Formula  Symmetry  Method  Result  expt.
fluorite-type AuIn₂  -  RPBE  modulus of elasticity in shear (isotropic) 16.6 GPa; isotropic modulus of elasticity E 44.5 GPa; ν (polycrystalline) 0.336; elastic tensor component C11 66.0 GPa; elastic tensor component C12 35.0 GPa; elastic tensor component C13 35.0 GPa  -
Lu (lutecium)  P6₃/mmc, No. 194  r²SCANh  modulus of elasticity in shear (isotropic) 40.1 GPa; isotropic modulus of elasticity E 94.8 GPa; ν (polycrystalline) 0.183; elastic tensor component C11 104 GPa; elastic tensor component C12 34.4 GPa; elastic tensor component C13 12.8 GPa  shear modulus = 27.2 GPa (hcp, 300 K), Young's modulus = 68.6 GPa (CRC handbook value), Poisson's ratio = 0.261 (298 K), C11 = 86.2 GPa (295 K, measured values compiled by Hearmon), C12 = 32 GPa (hcp, single crystal, 300 K, adiabatic), C13 = 27.8 GPa (hcp, single crystal, 198 K)
α-tristrontium phosphate  R-3m, No. 166  r²SCAN  modulus of elasticity in shear (isotropic) 49.5 GPa; elastic tensor component C12 65.7 GPa; elastic tensor component C13 54.7 GPa; elastic tensor component C44 47.3 GPa; elastic tensor component C66 46.7 GPa  -
rhombohedral tetraboron carbide  R-3m, No. 166  r²SCAN+rVV10  modulus of elasticity in shear (isotropic) 188 GPa; isotropic modulus of elasticity E 445 GPa; ν (polycrystalline) 0.186; elastic tensor component C11 524 GPa; elastic tensor component C12 116 GPa; elastic tensor component C13 73.7 GPa  shear modulus = 182 GPa (300 K), Young's modulus = 441 GPa (298 K), Poisson's ratio = 0.17 (298 K)
wurtzite zinc monosulfide  P6₃mc, No. 186  revPBE  modulus of elasticity in shear (isotropic) 31.8 GPa; isotropic modulus of elasticity E 81.8 GPa; ν (polycrystalline) 0.286; elastic tensor component C11 109 GPa; elastic tensor component C12 46.1 GPa; elastic tensor component C13 34.2 GPa  shear modulus = 33.3 GPa (single crystal), Young's modulus = 87.3 GPa (single crystal), Poisson's ratio = 0.31 (single crystal), C11 = 122 GPa (single crystal, ultrasonic), C12 = 59 GPa (single crystal, ultrasonic), C13 = 45 GPa (wurtzite (2H), single crystal, 298 K)
cubic sodium monosulfide  -  r²SCAN+D4  modulus of elasticity in shear (isotropic) 20.0 GPa; isotropic modulus of elasticity E 49.5 GPa; ν (polycrystalline) 0.237; elastic tensor component C11 58.6 GPa; elastic tensor component C12 17.8 GPa; elastic tensor component C13 17.8 GPa  C11 = 81.4 GPa (antifluorite), C12 = 33.4 GPa (antifluorite)
hexagonal lutetium manganite  P6₃cm, No. 185  BEEF-vdW  modulus of elasticity in shear (isotropic) 72.8 GPa; isotropic modulus of elasticity E 188 GPa; ν (polycrystalline) 0.294; elastic tensor component C11 212 GPa; elastic tensor component C12 102 GPa; elastic tensor component C13 115 GPa  -
Y-124 (Y124)  -  r²SCAN  modulus of elasticity in shear (isotropic) 50.3 GPa; isotropic modulus of elasticity E 132 GPa; ν (polycrystalline) 0.314; elastic tensor component C11 285 GPa; elastic tensor component C12 78.6 GPa; elastic tensor component C13 112 GPa  -
mullite-type Bi₂Ga₄O₉  -  AM05  modulus of elasticity in shear (isotropic) 51.3 GPa; isotropic modulus of elasticity E 129 GPa; ν (polycrystalline) 0.260; elastic tensor component C11 124 GPa; elastic tensor component C12 64.7 GPa; elastic tensor component C13 51.1 GPa  -
spherocobaltite (cobaltous carbonate)  -  vdW-DF-cx  modulus of elasticity in shear (isotropic) 58.0 GPa; isotropic modulus of elasticity E 152 GPa; ν (polycrystalline) 0.307; elastic tensor component C11 253 GPa; elastic tensor component C12 115 GPa; elastic tensor component C13 83.7 GPa  -
Fe₄O₅  Cmcm, No. 63  r²SCAN+U  modulus of elasticity in shear (isotropic) 65.4 GPa; isotropic modulus of elasticity E 176 GPa; ν (polycrystalline) 0.344; elastic tensor component C11 364 GPa; elastic tensor component C12 140 GPa; elastic tensor component C13 126 GPa  -
colquiriite-type lithium strontium hexafluoroaluminate  -  PBE0  modulus of elasticity in shear (isotropic) 31.7 GPa; isotropic modulus of elasticity E 81.5 GPa; ν (polycrystalline) 0.285; elastic tensor component C11 102 GPa; elastic tensor component C12 38.1 GPa; elastic tensor component C13 45.6 GPa  Young's modulus = 109 GPa (trigonal, 300 K)